DFT results

| Crystal | Symmetry | System | Functional | Remark | Result | experiment |
|---|---|---|---|---|---|---|
| Ba2TiSnO6 | Pmm2, orthorhombic | H substitutional on O (site 2 of 5), 16.7% H | HSE06 | - | calculated widest gap near the Fermi level 2.064 eV; calculated gap between filled and empty levels 0.000 eV | - |
| BaPd2Ga | R-3m | - | LDA | doubtful: it includes the strain energy of another functional's geometry | energy of formation -0.65 eV per atom | - |
| YAuSi | P-6m2, hexagonal | - | PBEsol | doubtful: it relaxed to a cell whose proportions differ from the given one's by over 8% | bulk modulus 94 GPa | - |
| Ag5Pb2O6 | P-31m, trigonal | Cl substitutional on O, 1 in 12 | MACE-MPA-0 (machine-learned potential) | - | substitution energy 0.55 eV | - |
| Fe3PtNi4 | R-3m, rhombohedral | neutral vacancy on the Ni sublattice (next to 6 Fe and 6 Ni), 32-atom cell | r2SCAN | - | density of states within about 0.4 eV of the Fermi level 0.794 states/eV per atom; spin polarisation near the Fermi level -66.14 %; largest spin moment on one atom 3.082 μB | - |
| RuPtNiAl3 | P4mm | Pb substituting for Pt, 1 in 4 | r2SCAN | - | substitution energy 4.78 eV | - |
| Ba2Se3 | P-1, triclinic | (001) face, 6.5 Å film | HSE06 | - | electron affinity 1.89 eV | - |
| CaSc4Zn5 | P4/mmm, tetragonal | (101) face, 9.9 Å film | r2SCAN+D3(BJ) | - | density of states within about 0.2 eV of the Fermi level 0.895 states/eV per atom | - |
| Au2Ga2Sn | P63/mmc | (0001) surface, 12.8 Å film | r2SCAN | doubtful | density of states within about 0.2 eV of the Fermi level 0.412 states/eV per atom | - |
| CaAuIn2 | Cmcm | (001) surface, 11.3 Å film | PBEsol | - | calculated band gap 0.00 eV | bulk CaAuIn2 (Cmcm): band gap 0 eV (metallic, no gap) |
| BaAg2Zn2 | I4/mmm, tetragonal | (100) face, 9.4 Å film | TM | - | work function 3.25 eV | - |
| AgNi2AsO6 | R3, rhombohedral | neutral vacancy on the As sublattice, 40-atom cell, from the pure elements | r2SCAN | - | defect formation energy 7.49 eV | - |
| Ba2Al3GaSe8 | Pm, monoclinic | - | PBEsol | - | mean electron mass 0.50 electron masses | - |
| YMn2PN | Cmcm, orthorhombic | (100) face, 3.6 Å film | r2SCAN | - | net moment 1.80 μB per atom | - |
| RbNaO | P4/nmm, tetragonal | neutral vacancy on the Rb sublattice, 24-atom cell, from the pure elements | mBEEF | doubtful: it includes the strain energy of another functional's geometry | defect formation energy 1.51 eV | - |
| Pt2Zn3Sn2 | P63/mmc, hexagonal | neutral vacancy on the Pt sublattice (11-fold site), 42-atom cell, from the pure elements | PET-MAD-S 1.6 (machine-learned potential) | - | defect formation energy 2.40 eV | - |
| BaAs | P-62m, hexagonal | - | PBEsol | - | energy of formation -1.08 eV per atom | - |
| VPd5 | Cmmm, orthorhombic | (010) face, 22.8 Å film | PBEsol | - | work function 4.77 eV | - |
| IrCu7 | Fm-3m, cubic | neutral Cu-on-Ir antisite, 32-atom cell, Cu-rich | PET-MAD-S 1.6 (machine-learned potential) | - | defect formation energy 0.09 eV | - |
| Au8InSn2 | C2/m, monoclinic | (001) face, 6.4 Å film | PBEsol | - | mean distance to the nearest neighbour 2.771 Å; distance between the film's outermost nuclei 5.230 Å; shortest distance between two atoms 2.696 Å | - |
| ScCuGe | P31m, trigonal | Si substitutional on Ge (next to 3 Cu and 6 Sc), 1 in 9 | r2SCAN | - | substitution energy 0.06 eV | - |
| Au3Ge2 | P-1, triclinic | (110) face, 8.9 Å film | PBEsol | doubtful | density of states within about 0.2 eV of the Fermi level 0.360 states/eV per atom | - |
| RuNi8 | I4/mmm, tetragonal | neutral Ru-on-Ni antisite (next to 11 Ni and 1 Ru), 27-atom cell | SCAN+rVV10 | - | density of states within about 0.4 eV of the Fermi level 0.961 states/eV per atom; spin polarisation near the Fermi level -42.61 %; largest spin moment on one atom 1.595 μB | - |
| Ba2MgAl3Ge4 | P-4m2, tetragonal | neutral vacancy on the Al sublattice (4-fold site), 30-atom cell, from the pure elements | PET-OMAD-S (machine-learned potential) | - | defect formation energy -0.01 eV | - |
| Sc4PtNi2Au | R-3m, rhombohedral | - | PBEsol | - | energy of formation -0.75 eV per atom | - |
| CuGeAsS | R3m, rhombohedral | (11-20) face, 3.8 Å film | r2SCAN | - | ionization potential 5.42 eV | - |
| Ag3PO3 | R3c, rhombohedral | - | r2SCAN+D4 | - | hole mass (harmonic mean over directions) 0.597 m_e | - |
| Ga8P5Sb3 | R3, rhombohedral | neutral P-on-Sb antisite, 32-atom cell, from the pure elements | PBEsol | - | defect formation energy -0.61 eV | - |
| BaPt2In | P63/mmc | - | PBEsol | doubtful | density of states within about 0.4 eV of the Fermi level 0.401 states/eV per atom | - |
| Zr6Ti12O | R-3m | neutral Ti vacancy (13-fold site), 38-atom cell | r2SCAN+SOC | - | density of states within about 0.4 eV of the Fermi level 1.097 states/eV per atom | - |
| germanium disulfide | I-42d, tetragonal | Bi substitutional on S, 1 in 20 | AM05 | doubtful: it includes the strain energy of another functional's geometry | substitution energy 1.33 eV | - |
| ScIn3S6 | P21/m, monoclinic | Y substitutional on Sc, 1 in 4 | r2SCAN | - | substitution energy -1.01 eV | - |